DFT results

- KCoMnAs<sub>2</sub> (1 0 0) (#119), thickness t = 7.6 Å: r2SCAN (remark: doubtful) WF 3.75 eV
- Janus SnSSe, nanosheet, 4L: MACE-MPA-0+D3(BJ) (machine-learned potential) energy of cleavage 0.39 J m-2
- ordered Hf<sub>0.5</sub>Ti<sub>0.5</sub>O<sub>2</sub> (0 1 0) (#18), thickness t = 10.1 Å: TPSS calculated minimum direct energy gap 2.999 eV
- Au (3 1 1) (#225), thickness t = 6.2 Å: r2SCAN+D4 near-Fermi-level density of states (DOS, window half-width ≈ 0.2 eV) 0.285 states/eV per atom
- MgHf<sub>2</sub>O<sub>5</sub> (0 0 1) (#63), thickness t = 10.5 Å: PBE avg. NN distance r<sub>NN</sub> 1.967 Å, slab thickness d between the centres of the outermost atoms 9.422 Å, shortest interatomic distance d<sub>min</sub> 1.843 Å
- ordered Ge<sub>0.5</sub>Sn<sub>0.5</sub>O<sub>2</sub> (0 0 1) (#14), thickness t = 10.3 Å: PBE+D3 E<sub>vac</sub> − E<sub>CBM</sub> 6.13 eV
- KLaTi<sub>2</sub>O<sub>6</sub> (#121): PBEsol cell volume per atom 11.7 Å³/atom
- SrLaBi (1 0 0) (#139), thickness t = 9.8 Å: PBE WF 2.78 eV
- L12 Pd<sub>3</sub>Au (#221): PBEsol bulk modulus B 198 GPa
- PdPb2 (I4/mcm): MACE-MPA-0 (machine-learned potential) cell volume per atom 24.3 Å³/atom [expt.: volume 22.95 Å³/atom (diffraction)]
- LaNbInC (P63mc), Al substituting for In, 12.5% Al: PBE near-Fermi-level density of states (DOS, window half-width ≈ 0.4 eV) 0.658 states/eV per atom
- Li<sub>3</sub>Al<sub>2</sub> (#166), Zn<sub>Al</sub>, with 12.5% zinc: PW91 near-Fermi-level density of states (DOS, window half-width ≈ 0.4 eV) 0.227 states/eV per atom